Computed values

* CaPt4Ga2 in P42/mnm: DFT (r2SCAN) volume 17 Å³ per atom
* Mn4CoNi3Ge4 in Pm: DFT (r2SCAN) volume 13 Å³ per atom
* scheelite calcium wolframate: DFT (r2SCAN) volume 13 Å³ per atom; vs lab value: volume 13.02 Å³/atom (298 K, diffraction)
* MoCoP in Pnma: DFT (r2SCAN) volume 12 Å³ per atom
* Ba2Zn3As2O2 in I4/mmm: DFT (r2SCAN) volume 19 Å³ per atom
* WC-type VN in P-6m2: DFT (r2SCAN) volume 8 Å³ per atom; vs lab value: VN (Fm-3m): volume 8.82 Å³/atom (293 K, diffraction)
* Ti6InSb in Amm2: DFT (r2SCAN) volume 18 Å³ per atom
* Sc3MgIn4 in I4/mmm: DFT (r2SCAN) volume 22 Å³ per atom